We ran SevenNet-0 (machine-learned potential) on ordered Sc0.75In0.25N in No. 12 (-1% (001) biaxial strain) and found that its energy relative to the unstrained structure is 2.660 meV atom⁻¹ and its ⟨σ_∥⟩ (tension positive) is -3.648 GPa.
We ran Tersoff (force field) on 4H-Ge (-1.5% (10-10) biaxial strain) and found that its cell volume per atom is 22.1 Å3/atom. Experiment gives unstrained Ge (Fd-3m) a volume of 22.64 Å³/atom (298 K, diffraction).
When CrMoB8 in C2/m is calculated with r2SCAN, the N(E) within ~0.2 eV of E_F is 0.095 states/eV per atom.
We ran revTPSS on Co3NiSi8 in I4/mmm and found that its cell volume per atom is 12.5 Å3/atom.
We ran PBE on a two-dimensional (2D) nanosheet of Hf3SSe7Ti (in-plane ε_xx = ε_yy = +1%) and found that its ionisation energy is 5.67 eV.
We ran PET-OMAD-S (machine-learned potential) on ZrTi3Si4 in Pm and found that its Hill-averaged shear modulus G_H is 94.28 GPa and its VRH Young's modulus is 231.8 GPa.
When brookite O2Ti is calculated with Buckingham (force field), the cell volume per atom is 10.6 Å3/atom. Experiment gives O2Ti (Pbca) a volume of 10.72 Å³/atom (diffraction).
When C2VW in No. 25 is calculated with PET-OMat-S (machine-learned potential), the Hill-averaged shear modulus G_H is 199.7 GPa, the VRH Young's modulus is 500.2 GPa, the Poisson's ratio ν_H in the Hill approximation is 0.253, the longitudinal sound velocity v_l (polycrystalline) is 7.457 km s⁻¹, the transverse sound velocity v_t of the polycrystalline aggregate is 4.290 km s⁻¹ and the Debye temperature from elastic constants is 660.5 K.
When OSYb2 in No. 123 (+1% (001) biaxial strain) is calculated with PBEsol (remark: 4f levels left out), the energy relative to the unstrained structure is 2.385 meV atom⁻¹ and the ⟨σ_∥⟩ (tension positive) is 2.206 GPa.
We ran RPBE+D3 on ordered In0.25Al0.75Sb in No. 25 (remark: doubtful: it includes the strain energy of another functional's geometry) and found that its ΔH_f is -0.16 eV per atom.
We ran MS2 on antiperovskite CGaMn3 (ferromagnetic order) and found that its N(E) within ~0.4 eV of E_F is 0.590 states/eV per atom, its spin polarization near E_F is -38.83 % and its maximum spin magnetic moment on a single atom is 0.967 μB. As measured, CGaMn3 (Pm-3m) has an ordered moment of 1.8 μB (for Mn, neutron diffraction).
When LaMgMoNaO6 in No. 216 is calculated with vdW-DF-cx (remark: doubtful), the harmonic average of the effective mass of holes over crystal directions is 1.516 m_0.
When a two-dimensional (2D) nanosheet of Ga2STe2 is calculated with PBEsol (remark: doubtful), the work function is 5.47 eV.
When Ge2HfSi2Ti3 in No. 6 (-1.5% (001) biaxial strain) is calculated with r2SCAN, the cell volume per atom is 15.7 Å3/atom.
We ran r2SCAN on ordered Si0.625Ge0.375 in No. 215 (-2.25% strain applied along the [110] axis) and found that its energy relative to the unstrained structure is 5.570 meV atom⁻¹ and its uniaxial normal stress (compression negative) is -3.812 GPa.
When O4TaY in No. 119 (+2.4% (001) biaxial strain) is calculated with r2SCAN, the strain perpendicular to the (001) plane is -2.704 %.